formula; space group; theory; volume [Å³/atom]; measured
LiRuGa2; Fm-3m; GGA-PBEsol; 13; volume = 14.03 Å³/atom (diffraction)